Ti₂AlN MAX phase, +0.75% (11-20) biaxial strain by r²SCAN -> average volume per atom 13.2 A^3/atom
SrBaNb₂O₆ (strontium barium niobium oxide) (P4/mmm, #123) by SevenNet-l3i5 (machine-learned potential) -> average volume per atom 14.0 A^3/atom
intermetallic SrPdAl (P-62m, #189) by MS0 -> average volume per atom 22.5 A^3/atom
Ti3Mo (Imma) by PET-MAD-S 1.6 (machine-learned potential) (remark: doubtful: it relaxed to a cell whose proportions differ from the given one's by over 8%) -> average volume per atom 16.6 A^3/atom
C₉H₈ClNO₃ (P-1, #2), pressurized to 6 GPa by rVV10 (remark: doubtful: the cell isn't fully relaxed) -> average volume per atom 8.4 A^3/atom; vs experimental value: C9H8ClNO3 (P-1) at ambient pressure: volume 10.76 Å³/atom (120 K, diffraction)
Sn3S4Te2 (P3m1), -1% biaxial strain in the (0001) plane by rev-vdW-DF2 -> average volume per atom 25.5 A^3/atom
Zr4Te5S (C2/m), +3% biaxial strain in the (010) plane by PBEsol -> average volume per atom 26.5 A^3/atom
TiWAl10 (P312), +1.5% biaxial strain in the (0001) plane by EAM (force field) -> average volume per atom 17.3 A^3/atom